DFT results

formula, space group, case, experiment, functional, V/N [Å³ per atom]
ZrSrO₂Te, P4mm, -, -, PET-OMAD-S (machine-learned potential), 20.8
AlCo₃V₂, P4/mmm, -, -, PET-OMat-S (machine-learned potential), 12.0
HgPSeS₂, C2/m, -, -, optB88-vdW, 24.4
Al₄Ni₃Pt, Cmmm, -, -, HSE06, 12.4
A15 IrNb₃, -, -, volume = 16.89 Å³/atom (diffraction), WC, 16.7
YAcNa₂S₄, P2/m, under an applied pressure of 3 GPa, -, r²SCAN, 23.6
SnGeBi2Te5, R3m, -, -, vdW-DF3-opt1, 32.4
Al₃InAsSb₃, Cm, +2% isotropic strain within the (001) plane, -, PBEsol, 29.3
CuSbS, C2/m, under an applied pressure of 3 GPa, -, PET-OMAD-S (machine-learned potential), 19.0
Sn₃S₂I₂, C2/m, -, -, PET-MAD-S 1.6 (machine-learned potential), 34.3
Ba2Au2Ag2SnGe3, C2, -, -, PBEsol, 23.0
WNbSe₃Te, P3m1, -, -, LDA, 21.3
Al6As5Sb, P-4m2, -, -, r²SCAN, 23.9
NaLiCdTiO4, I-4, +3% biaxial strain in the (001) plane, -, r²SCAN, 13.3
NbLu₂PO₈, P-42m, -, -, HSE06, 11.2
Zn₃V₂Nb, C2/m, -, -, PBEsol, 13.9
Ti₃WCN, Amm2, -, -, SOGGA, 12.2
Zn₂PdNiAs₂, P-4m2, -, -, HSE06, 16.1
L11-ordered CuAu, -, -, CuAu (P4/mmm): volume = 14.39 Å³/atom (diffraction), HSE06, 15.1
CdRb₂F₂I₂, I4/mmm, -1.5% isotropic strain within the (001) plane, -, SevenNet-0+D3(BJ) (machine-learned potential), 28.0
germanium monosulfide, P2₁/m, -, GeS (Pnma): volume = 20.48 Å³/atom (diffraction), LDA, 22.5
Cd₅S₃Se₂, I-4m2, uniaxial [001] strain of -2%, -, Stillinger-Weber (force field), 25.7
Ga₂PdPtTi₂, P-6m2, under an applied pressure of 12 GPa, -, HSE06, 14.2
TaScP₂, R-3m, -, -, LAK, 17.5